Calculated properties

formula, symmetry, case, measured, theory, volume [Å³ per atom]
tetragonal Ta3Cr, No. 123, -, -, LDA, 15.7
cubic NbRhSi, No. 216, -, NbRhSi (Pnma): volume = 14.48 Å³/atom (diffraction), r2SCAN, 16.9
tetragonal LaTiPt2Zn, No. 119, biaxially strained by +2.25% in the (100) plane, -, SevenNet-l3i5 (machine-learned potential), 20.2
tetragonal MoGaO4, No. 109, -, -, PET-OMat-S (machine-learned potential), 11.0
C49 zirconium disilicide, -, biaxially strained by -1% in the (001) plane, unstrained ZrSi2 (Cmcm): volume = 16.71 Å³/atom (diffraction), PET-OMat-S (machine-learned potential), 16.6
triclinic Sr2Al2Si2PN5, No. 1, -, -, PBEsol, 13.7
cubic Ba2MgCrO6, No. 225, -, -, r2SCAN, 12.5
trigonal HfZrSe2Te2, No. 156, -, -, LDA, 25.7